Within GGA-PBEsol, LaRh3B [#221] (uniaxial [001] strain of +2.25%) is found to have a volume of 15.2 Å³/atom. Experimentally, unstrained LaRh3B (Pm-3m) has a volume of 15.42 Å³/atom (diffraction).
ZnSiN2 [R3m] (+1.5% biaxial strain in the (10-10) plane) was studied in r2SCAN+rVV10, where its volume equals 10.6 Å³/atom.
Li2TaNbO6 [#148] (uniaxial [11-20] strain of -3%) was studied in GGA-PBEsol, where its mean transverse strain equals 0.683 %.
WHfSe4 [#156] was studied in rVV10, where its formation energy equals -0.68 eV/atom.
InVN2Cl2 [#8] (biaxially strained by -3% in the (100) plane) was studied in HSE, where its theoretical band gap equals 2.69 eV.
Within GGA-PBE, Si9Ge3N16 [#1] ((100) in-plane biaxial strain of -1.5%, no out-of-plane cell relaxation) is found to have a lowest optical phonon at the zone centre (negative if imaginary) of 148.4 cm⁻¹, a mean electronic relative permittivity of 4.462 and a long-wavelength refractive index (mean over directions) of 2.112.
Within LDA (VWN), In2NP [P-3m1] is found to have a density of states within about 0.2 eV of the Fermi level of 0.411 states/eV per atom and a mean Fermi velocity of 6.631 10⁵ m/s.
lithium iron phosphate [#82] was studied in HSE, where its theoretical band gap equals 3.71 eV.